Calculated properties

GGA-PBE gives HfZrC2(11-20) (space group R-3m) (5.0 Å thick layer) a mean NN distance of 2.275 Å, an extent of the slab's atomic coordinates along the surface normal of 3.198 Å and a minimum nearest-neighbour distance of 2.245 Å. DFT-LDA predicts that orthorhombic ZnGeN2(100) (8.1 Å thick layer) has an ionization potential (IP) of 5.76 eV. AM05 predicts that Tl2ZnI2Cl2 (space group P2_1) has a volume per atom of 33.4 Å3/atom. HSE06@PBE gives a neutral Mg monovacancy (site 1 of 2) in Mg2SnSiN4 (space group I-4) (periodic cell with 32 atoms) (remark: doubtful) a theoretical largest eigenvalue gap in the neighborhood of the Fermi level of 1.694 eV. GGA-PBEsol predicts that TiNiSi4 (space group P4/mmm) has a theoretical energy gap of 0.00 eV. r²SCAN gives Cs2PdPt2Se4(110) (space group Fmmm) (5.7 Å thick layer) (remark: doubtful: the cells may differ in a second way, such as a distortion that only some of them made, so their differences needn't come from the stated change) an extent of the slab's atomic coordinates along the surface normal of 5.920 Å. GGA-PBEsol predicts that PtCu4(001) (space group Immm) (6.5 Å thick layer) has a density of states within about 0.2 eV of the Fermi energy of 0.455 states/eV per atom. GGA-PBEsol predicts that the (0001) surface of Sr3CrN3 (space group P63/m) (10.5 Å film) (remark: doubtful) has a theoretical energy gap of 0.25 eV. PBE+D3(BJ) gives S-site P in TiSeS (space group P-3m1) (1 out of 8) a density of states within about 0.4 eV of the Fermi energy of 0.286 states/eV per atom. HSE06@PBE gives LiNO3 (space group R-3c) a theoretical largest eigenvalue gap in the neighborhood of the Fermi level of 5.308 eV and a theoretical energy separation between the highest filled and lowest empty states of 5.308 eV. GGA-PBE gives PdNiSn2 (space group Pmn2_1) a theoretical energy gap of 0.00 eV. rSCAN predicts that Cs2CdSeSO6 (space group R3m) has a theoretical energy gap of 3.95 eV. PBE+D4 predicts that the (11-20) surface of Hg2SSe (space group P3m1) (6.5 Å film) has an electron affinity χ of 4.54 eV. WC predicts that YScN2(110) (space group P4/mmm) (14.2 Å thick layer) has an electron affinity χ of 2.98 eV. r²SCAN gives an ultrathin sheet of Ti2S2TeSe (remark: doubtful: it includes the strain energy of another functional's geometry) a mixing enthalpy ΔH_mix with respect to TiSSe and TiSTe in the same 2D structure of 8.120 meV per atom. As measured, bulk BaCd2As2 (P-3m1) has a band gap of 0.73 eV (powder, photoluminescence). HSE predicts that CaAl2Si2-type BaCd2As2(10-11) (7.1 Å thick layer) has a theoretical min. direct gap of 1.388 eV. PBE+D3(BJ) predicts that Be2Cd2HgTe5(11-20) (space group R3m) (6.4 Å thick layer) has an electron affinity χ of 3.83 eV. r²SCAN gives SrAg2Hg(001) (space group Cmcm) (7.5 Å thick layer) a work function Φ of 3.58 eV. SevenNet-l3i5 (machine-learned potential) gives HfTaNbTiO8 (space group Cmm2) an incompressibility of 195 GPa. optB88-vdW gives Pa-site Hf in PaPt3 (space group P6_3/mmc) (1 out of 6) a density of states within about 0.4 eV of the Fermi energy of 0.535 states/eV per atom. GGA-PBEsol gives Ni3C (space group R-3c) a density of states within about 0.4 eV of the Fermi energy of 0.592 states/eV per atom. As measured, AuSn (P63/mmc) has a volume of 22.35 Å³/atom (diffraction). GGA-PBE predicts that δ-AuSn (space group P63/mmc) has a volume per atom of 23.9 Å3/atom. optB88-vdW predicts that an ultrathin sheet of InGaSe2 (space group P6_3mc) (4L) (remark: doubtful) has a harmonic mean of the directional hole effective masses of 1.687 m_e. GGA-PBEsol predicts that K2ClBr(11-20) (space group R-3m) (6.8 Å thick layer) has a mean NN distance of 3.122 Å, an extent of the slab's atomic coordinates along the surface normal of 4.656 Å and a minimum nearest-neighbour distance of 3.086 Å. Measurements on SiO2 (alpha quartz, P3121) find a formation enthalpy of -910.94 kJ/mol. GGA-PBE gives orthorhombic tridymite (SiO2) (space group C222_1) (remark: doubtful: it includes the strain energy of another functional's geometry) a heat of formation of -2.81 eV/atom. GGA-PBE predicts that Si-site Al (next to 4 Hf, 2 Si and 3 Ti) in HfTiSi2 (space group P2_1/m) (doped with 25% aluminum) has a lattice constant a of 5.228 Å, a cell length b of 3.712 Å, a lattice constant c of 6.859 Å, an average nearest-neighbor distance at the 9-coordinate dopant site of 2.695 Å and a relative change in volume per atom of 3.280 %. GGA-PBEsol gives Ti4HgPbC2 (space group P-6m2) an elastic modulus C33 of 254.8 GPa and an elastic modulus C44 of 72.05 GPa. DFT-LDA predicts that TaPt3 (space group Pmmn) has a density of states within about 0.4 eV of the Fermi energy of 0.548 states/eV per atom. GGA-PBE gives YScIn2Al8N12 (space group Cm) a Sc–neighbour distance averaged over the 4 closest atoms of 2.154 Å and an Y–neighbour distance averaged over the 4 closest atoms of 2.268 Å. GGA-PBE predicts that EuSrO2(110) (space group P4/mmm) (5.1 Å thick layer) has a work function Φ of 2.13 eV. r2SCAN+D3(BJ) gives Ag-site K in AgAuF4 (space group Fmmm) (1 out of 4) (remark: doubtful: it includes the strain energy of another functional's geometry) a substitution energy of -4.10 eV. Experimentally, NdPt3 (Pm-3m) has a volume of 16.72 Å³/atom (diffraction). MACE-MPA-0 (machine-learned potential) gives NdPt3 (space group Pm-3m) a volume per atom of 18.7 Å3/atom.